{"formula": "S6 Sn2 Ti1", "case": "free-standing 2D crystal", "xc": "r2SCAN+rVV10", "ionization energy [eV]": 6.69}
{"formula": "monoclinic Hg2 Mg2 Se1 Te3", "sg": "No. 6", "xc": "SevenNet-0 (machine-learned potential)", "remark": "without LO-TO splitting", "highest optical phonon frequency at Γ [cm⁻¹]": 255}
{"formula": "monoclinic Bi4 I4 S1 Se3", "sg": "No. 6", "xc": "PBEsol+D3(BJ)", "electron effective mass [m₀]": 0.30}
{"formula": "trigonal As2 Mg1 Sn1", "sg": "No. 156", "xc": "revPBE", "frequency of the lowest Γ-point optical mode (negative values denote imaginary frequencies) [cm⁻¹]": 55.25}
{"formula": "Ca2ZrTiO6", "sg": "R3m", "xc": "DFT (PBEsol)", "computed Eg [eV]": 2.87}
{"formula": "hexagonal Ba1 Fe1 O3", "sg": "No. 194", "case": "+6.75% [11̄00]/[112̄0] shear strain", "xc": "DFT (r2SCAN)", "computed Eg [eV]": 0.00}
{"formula": "As1 Cl2 P1 Sn2", "case": "free-standing 2D crystal", "xc": "MACE-MPA-0 (machine-learned potential)", "ΔHf [eV/atom]": -0.42}
{"formula": "tetragonal O2 Ru1 S2 Sr2", "sg": "No. 139", "case": "under biaxial strain of -1.5% in the (110) plane", "xc": "DFT (PBEsol)", "average volume per atom [Å3/atom]": 16.6}
{"formula": "trigonal Mo1 Se2 Te2 W1", "sg": "No. 156", "case": "under biaxial strain of +2% in the (0001) plane", "xc": "HSE06@PBE", "remark": "doubtful: the step to a band edge, which was taken from another method's bands, may not hold here", "computed Eg [eV]": 0.92}
{"formula": "LiAg3Cl2Br2", "sg": "P4mm", "case": "-1% uniaxial strain along [100]", "xc": "DFT (PBE)", "c-axis length [angstrom]": 11.41, "ρ_calc [g/cm^3]": 5.083, "mean nearest-neighbor separation [angstrom]": 2.696, "shortest Cl–X distance (X in the first shell) [angstrom]": 2.449, "longest Cl bond length in the first coordination shell [angstrom]": 2.838, "average lateral strain [%]": 0.444}
{"formula": "tetragonal Mn2 S1 Se1", "sg": "No. 99", "case": "under biaxial strain of +1.5% in the (001) plane", "xc": "PBE+rVV10L", "highest spin magnetic moment among all atomic sites [μB]": 3.693}
{"formula": "monoclinic Bi4 I1 O4 P1", "sg": "No. 12", "xc": "HSE06+D3(BJ)-ATM", "computed Eg [eV]": 1.03}
{"formula": "Ge3Sn3Si2", "sg": "Cm", "case": "at 1.5 GPa", "xc": "DFT (PBE)", "average volume per atom [Å3/atom]": 28.1}
{"formula": "hexagonal close-packed rhodium", "case": "at 4.5 GPa", "measured": "Rh (Fm-3m) at ambient pressure: volume 13.75 Å³/atom (diffraction)", "xc": "PET-OMat-S (machine-learned potential)", "average volume per atom [Å3/atom]": 13.9}
{"formula": "trigonal S3 Se1 W2", "sg": "No. 156", "xc": "GFN1-xTB (tight binding)", "remark": "doubtful: it relaxed to a cell whose proportions differ from the given one's by over 8%", "average volume per atom [Å3/atom]": 17.4}
{"formula": "orthorhombic Al3 Ga1 Pd2", "sg": "No. 42", "xc": "PET-OMat-S (machine-learned potential)", "ΔHf [eV/atom]": -0.50}
{"formula": "ScInAl2N4", "sg": "P2/m", "xc": "PET-OMAD-S (machine-learned potential)", "average volume per atom [Å3/atom]": 10.0}
{"formula": "orthorhombic Ge1 O8 Zr3", "sg": "No. 47", "xc": "DFT (PBE)", "remark": "doubtful", "εs": 39.4}
{"formula": "orthorhombic Al1 Nb5 Ru7 Ti1", "sg": "No. 38", "case": "+3% strain applied along the [010] axis", "xc": "DFT (PBE)", "longest Nb bond length in the first coordination shell [angstrom]": 3.347, "average lateral strain [%]": -1.004}
{"formula": "Ga1 In1 S2", "case": "free-standing 2D crystal, both in-plane lattice constants changed by -1.5%", "xc": "PBEsol+SOC", "remark": "doubtful", "conduction band minimum below the vacuum level [eV]": 4.34}
{"formula": "rhombohedral C5 Si1 Sn2", "sg": "No. 160", "xc": "DFT (r2SCAN)", "electronic DOS in a window of about ±0.2 eV centered on the Fermi energy [states/eV per atom]": 0.055}
{"formula": "tetragonal K1 La1 O6 Sn2", "sg": "No. 123", "case": "under biaxial strain of +2.4% in the (001) plane", "xc": "MACE-MPA-0 (machine-learned potential)", "E_strain [meV atom⁻¹]": 13.23, "average in-plane stress (tensile positive) [GPa]": 6.130}
{"formula": "orthorhombic Ta1 Ti1", "sg": "No. 25", "xc": "PET-MAD-S 1.6 (machine-learned potential)", "ΔHf [eV/atom]": 0.06}
{"formula": "antifluorite potassium telluride", "case": "under biaxial strain of +0.5% in the (110) plane", "xc": "DFT (PBE)", "computed minimum direct energy gap [eV]": 2.148}
{"formula": "GeSi2O6", "sg": "C2", "case": "+0.8% biaxial strain in the (001) plane", "xc": "rigid-ion Morse (force field)", "E_strain [meV atom⁻¹]": 0.409, "average in-plane stress (tensile positive) [GPa]": 0.585}
{"formula": "orthorhombic Ge1 Si2 Sn1", "sg": "No. 25", "case": "+4.5% [100]/[001] shear strain", "xc": "DFT (LDA)", "frequency of the lowest Γ-point optical mode (negative values denote imaginary frequencies) [cm⁻¹]": 75.01}
{"formula": "trigonal La1 O6 Ta1 Zr1", "sg": "No. 149", "xc": "DFT (PBEsol)", "remark": "doubtful", "direction-averaged hole mass mh (harmonic mean) [m₀]": 2.007}
{"formula": "ZrIr4Hg", "sg": "F-43m", "case": "on the lattice of ZrIr4In", "xc": "DFT (LDA)", "computed Eg [eV]": 0.00}
{"formula": "HfTi2VO8", "sg": "P-4m2", "case": "+3.6% biaxial strain in the (001) plane", "xc": "LAK", "remark": "doubtful: the gap is so narrow that the bands may be crossed or inverted", "computed Eg [eV]": 0.13}
{"formula": "Li2RhAlO4", "sg": "P-3m1", "xc": "MACE-MPA-0 (machine-learned potential)", "frequency of the lowest Γ-point optical mode (negative values denote imaginary frequencies) [cm⁻¹]": -190.5}
{"formula": "In3SbAs2", "sg": "Imm2", "xc": "DFT (PBEsol)", "computed Eg [eV]": 0.00}
{"formula": "Pb4SnS4Te", "sg": "R3m", "case": "+4.5% uniaxial strain along [010]", "xc": "DFT (PBEsol)", "c-axis length [angstrom]": 50.76, "ρ_calc [g/cm^3]": 7.389, "mean nearest-neighbor separation [angstrom]": 2.934, "shortest S–X distance (X in the first shell) [angstrom]": 2.833, "longest S bond length in the first coordination shell [angstrom]": 2.998, "average lateral strain [%]": -1.514}